{"compound": "MgYPt2", "space_group": "Fm-3m", "method": "PET-MAD-S 1.6 (machine-learned potential)", "bulk elastic modulus [GPa]": 99}
{"compound": "RuNiRh", "space_group": "No. 107", "method": "r2SCAN+rVV10", "bulk resistivity × MFP, basal plane [10⁻¹⁶ Ω m²]": 4.566, "ρλ figure of merit for c-axis transport [10⁻¹⁶ Ω m²]": 6.346}
{"compound": "IrIn6", "space_group": "No. 123", "system": "biaxially strained by -3% in the (001) plane", "method": "r²SCAN", "volume [Å^3/atom]": 23.5}
{"compound": "IrB", "space_group": "I41md", "method": "HSE06", "volume [Å^3/atom]": 10.5}
{"compound": "AlBN2", "space_group": "No. 160", "system": "pressurized to 4.5 GPa", "method": "PET-OMat-S (machine-learned potential)", "directionally averaged lattice thermal conductivity κ_L at 300 K [W/m·K]": 32.80, "lattice thermal conductivity perpendicular to the c axis at 300 K [W/m·K]": 27.55, "κ_L,c(300 K) [W/m·K]": 43.30, "lattice thermal conductivity (κ_xx + κ_yy + κ_zz)/3 at 300 K with one isotope per element [W/m·K]": 33.17}
{"compound": "Sr2ZnO2Cl2", "space_group": "No. 139", "method": "r2SCAN-L", "remark": "doubtful: it includes the strain energy of another functional's geometry", "formation energy from the elements [eV per atom]": -2.47}
{"compound": "orthorhombic tridymite (SiO2)", "space_group": "No. 20", "system": "biaxially strained by -2% in the (100) plane", "method": "TASK", "computed direct band gap [eV]": 8.815, "experiment": "unstrained SiO2 (P42/mnm): optical gap 8.75 eV (single crystal, 290 K, optical absorption threshold)"}
{"compound": "Ga3NP2", "space_group": "No. 21", "method": "GGA-PBEsol", "volume [Å^3/atom]": 16.8}
{"compound": "NaCu2VSe4", "space_group": "No. 111", "method": "r2SCAN+SOC", "computed direct band gap [eV]": 1.077}
{"compound": "Al2S2Se", "space_group": "No. 44", "method": "GGA-PBEsol", "bulk elastic modulus [GPa]": 33}
{"compound": "MgCdZn2S4", "space_group": "Amm2", "method": "GGA-PBEsol", "lowest q = 0 optical phonon frequency ν_opt (minus sign if imaginary) [cm-1]": 28.75, "average high-frequency dielectric constant": 5.301, "isotropically averaged refractive index n(λ → ∞)": 2.302}
{"compound": "ordered ZrIn0.5Al0.5", "space_group": "No. 119", "method": "HSE06", "computed VBM–CBM gap [eV]": 0.00}
{"compound": "NiO", "space_group": "No. 63", "method": "GGA-PBEsol", "magnetic moment per atom [Bohr magnetons per atom]": 0.00}
{"compound": "AlPS4", "space_group": "No. 82", "method": "GGA-PBEsol", "electron band mass [m₀]": 0.73}
{"compound": "PbLaNaSeTe2", "space_group": "No. 63", "method": "HSE06", "computed VBM–CBM gap [eV]": 1.64}
{"compound": "LuScSi2O7", "space_group": "No. 5", "method": "r²SCAN", "formation energy from the elements [eV per atom]": -3.47}